Calculated properties

Compound; Space group; System; Functional; Remark; Ionization potential [eV]; lab value
gallium(II) sulfide (GaS); P63mc; 2D sheet, 3-layer-thick film; PBE+D3(BJ); -; 5.83; GaS (P63/mmc): ionisation energy 6.5 eV (ultraviolet photoemission in ultrahigh vacuum)
PbCdSSe(11-20); R3m; film thickness 8.0 Å; PBEsol; -; 4.97; -
PbHgSeTe; P63mc; sheet, 1 layer; PBE+D3(BJ); doubtful; 5.73; -
wurtzite gallium arsenide(11-20); -; film thickness 10.2 Å; PBE+D3(BJ); -; 5.09; GaAs (F-43m): ionisation energy 5.56 eV
FeC2N2Te2; C2/m; sheet, 2 layers; rev-vdW-DF2; doubtful; 4.62; -
rock-salt PbTe; Fm-3m; (110) surface, 13.7 Å film; HSE06@PBE; -; 4.92; PbTe (Fm-3m): ionisation energy 5 eV (photoemission threshold)
WMoO6; Pm; 2D sheet, 1-layer slab; rVV10; doubtful; 8.82; -
barium antimonate (BaSb2O6); P-31m; (11-20) facet, film thickness 8.1 Å; r²SCAN; -; 7.23; -